Calculations on CuAg2W in No. 139 (using the WRh2Cu cell parameters) with DFT (PBEsol) yield a DOS within ~0.2 eV of E_F of 0.706 states/eV per atom, an average electron speed at the Fermi level of 2.979 10⁵ m/s, an unscreened plasma energy averaged over polarisation directions of 3.858 eV, a bare in-plane plasma frequency ω_p,ab of 4.009 eV, a c-axis Drude plasma frequency of 3.538 eV and an orientation-averaged ρλ product of 12.13 10⁻¹⁶ Ω m². Calculations on Zn3CdBe3S7 in No. 160 with DFT (PBEsol) yield a static dielectric constant κ of 8.7. With HISS+SOC, we obtain for WH in No. 194 a DOS within ~0.2 eV of E_F of 0.212 states/eV per atom and an average electron speed at the Fermi level of 4.633 10⁵ m/s. With DFT (PBEsol), we obtain for ZnTiSi in No. 63 an atomic volume of 14.6 Å3/atom. With LDA+SOC, we obtain for TiNbSe4 in P-3m1 a DOS within ~0.2 eV of E_F of 0.534 states/eV per atom. Calculations on AgNCO in No. 11 with r2SCAN+D3(BJ) yield a heat of formation of -0.30 eV per atom. In experiments on it, the formation enthalpy is -88.3 kJ/mol (298.15 K). With WC, we obtain for ZnCu2Mg in No. 65 (using the MgPd2Zn cell parameters) a DOS within ~0.2 eV of E_F of 0.294 states/eV per atom and an average electron speed at the Fermi level of 10.81 10⁵ m/s. With HSE06+D3(BJ), we obtain for ThSe2Cl2 in No. 12 (ε_biax = +1.5% in the (001) plane) a theoretical electronic band gap of 1.77 eV. With PET-OMat-S+D3(BJ) (machine-learned potential), we obtain for tetradymite-type Bi2Se2Te (ε_biax = -0.75% in the (0001) plane) an atomic volume of 30.0 Å3/atom. As measured, unstrained Bi2Se2Te (R-3m) has a volume of 29.43 Å³/atom (diffraction). Calculations on InSb-I (uniaxial strain ∥ [110]: -1%) with DFT (r2SCAN) yield an atomic volume of 35.1 Å3/atom. In the lab, unstrained InSb (F-43m) shows a volume of 33.98 Å³/atom (diffraction). With r2SCAN+D3(BJ), we obtain for HfTi4S4Se6 in P3m1 (-3.6% uniaxial strain along [1-100], other dimensions held) a lowest Γ-point phonon frequency excluding acoustic modes (imaginary reported as negative) of 16.22 cm^-1. With hybrid DFT (HSE06), we obtain for Sc2Se3 in No. 148 a theoretical smallest direct gap of 2.086 eV. In experiments on Sc2Se3 (Fddd), the band gap is 2.13 eV.